DFT results

At the rev-vdW-DF2 level, TiReS2Te2 in P3m1 shows a volume of 22.0 Å³ per atom. At the PBE level, RuTiO₃ in Cc, no. 9 shows a volume of 10.4 Å³ per atom. At the PBE level, TiS in P4/nmm (remark: doubtful) shows a volume of 16.8 Å³ per atom. Experiment gives TiS (R-3m) a volume of 14.86 Å³/atom (diffraction). According to MACE-MPA-0 (machine-learned potential), Pt₃CaO₆ in Cmmm, no. 65 has a volume of 12.3 Å³ per atom.